Computed values

ZrCu$_{2}$Si$_{2}$ (I4/mmm)
functional: r²SCAN
ΔH$_{f}$: -0.50 eV atom⁻¹

Sc$_{2}$Cr$_{2}$O$_{7}$ (C2/m)
functional: r2SCAN+U
largest site-resolved magnetic moment: 1.49 Bohr magnetons
spontaneous magnetization: 0.00 T
energetic preference for ferromagnetism over the lowest-lying alternative ordering: -53 meV per magnetic atom

potassium bifluoride (Fmm2)
functional: r²SCAN
ΔH$_{f}$: -2.41 eV atom⁻¹
measured: KHF2 (α, I4/mcm): formation enthalpy = -221.72 kcal/mol (298 K)

Y$_{2}$Rh$_{3}$Sn$_{5}$ (Cmc2$_{1}$)
functional: GGA-PBE
ΔH$_{f}$: -0.71 eV atom⁻¹

Rb$_{2}$HgPdF$_{6}$ (Fm$\bar{3}$m)
functional: r²SCAN
V/N: 17.3 Å³/atom

sodium tetrafluoroborate (C222$_{1}$)
functional: GGA-PBE
modulus of elasticity in shear: 1.3 GPa
E-modulus: 3 GPa

BaZnOTe (P2$_{1}$/m)
functional: HSEsol
computed minimum direct band gap: 2.97 eV
density: 5.40 g/cm3
decomposition energy (negative if stable): 47 meV/atom

Na$_{2}$Rh$_{3}$As (R$\bar{3}$m)
functional: r2SCAN+rVV10
ΔH$_{f}$: -0.14 eV atom⁻¹

K2PdBi2 (Cmcm)
functional: r²SCAN
density: 5.82 g/cm3
cohesive energy: 2.55 eV atom⁻¹

LiCrVO3 (C2)
functional: r2SCAN+U
ΔH$_{f}$: -2.31 eV atom⁻¹

LaCuO3 (Imma)
functional: a study of an altermagnet's splitting in HSE06 (with r2SCAN's k-mesh correction)
remark: from a coarse k-mesh
average altermagnetic spin splitting (HSE06): 0.033 eV

CdFeO$_{3}$ (Pnma)
functional: r²SCAN
largest site-resolved magnetic moment: 3.19 Bohr magnetons
spontaneous magnetization: 0.00 T
abs((N_↑ − N_↓)/(N_↑ + N_↓)) at E$_{F}$: 0.0 %
energetic preference for ferromagnetism over the lowest-lying alternative ordering: -2 meV per magnetic atom

Fe$_{2}$OsSi (F$\bar{4}$3m)
functional: r²SCAN
magnetization M: 1.31 μB per atom

(SO2)(SOF2) (P1)
functional: r2SCAN+D4
V/N: 17.2 Å³/atom

LaAuO (P4/nmm)
functional: r2SCAN+rVV10
computed electronic band gap: 0.43 eV

ytterbium(II) fluoride (Fm$\bar{3}$m), no spin
functional: PBE0
computed electronic band gap: 2.69 eV

Bi1 F8 Na1 Pd2 (I422, no. 97)
functional: r2SCAN+rVV10
magnetization M: 0.00 μB per atom

potassium tungstate (C2/m)
functional: r²SCAN
density: 4.24 g/cm3
decomposition energy (negative if stable): -105 meV/atom
cohesive energy: 5.38 eV atom⁻¹
measured: density = 4.208 g/cm³ (monoclinic)

YZrF7 (P21)
functional: r²SCAN
V/N: 15.5 Å³/atom

Li$_{2}$CoFe$_{3}$O$_{8}$ (P$\bar{1}$)
functional: r2SCAN+U
magnetization M: 0.36 μB per atom

Cs$_{5}$InS$_{4}$ (I$\bar{4}$)
functional: r2SCAN+rVV10
magnetization M: 0.00 μB per atom

Cd$_{3}$MnTe$_{4}$ (Pmn2$_{1}$)
functional: HSE
ΔH$_{f}$: -0.63 eV atom⁻¹

lead hydroxyiodide (Pnma)
functional: a Pourbaix diagram (r2SCAN, with tabulated energies of ions and oxides)
highest proportion of atoms, excluding oxygen and hydrogen, that pass into solution or the gas phase between pH 5 and 9 and between 0.6 and 1 V: 100 %
volume ratio of oxygen-containing solid products to the parent phase at its least stable point within pH 5 to 9 and 0.6 to 1 V: 0.0
worst-case driving force for decomposition in water (5 ≤ pH ≤ 9, 0.6 to 1 V): 0.06 eV atom⁻¹
maximum log₁₀ solubility (mol/kg) for pH 5–9 and potentials from 0.6 to 1 V: -3.8

MnNiGe (P$\bar{6}$2m)
functional: r²SCAN
largest site-resolved magnetic moment: 3.63 Bohr magnetons
spontaneous magnetization: 1.04 T
abs((N_↑ − N_↓)/(N_↑ + N_↓)) at E$_{F}$: 13 %
energetic preference for ferromagnetism over the lowest-lying alternative ordering: 26.1 meV per magnetic atom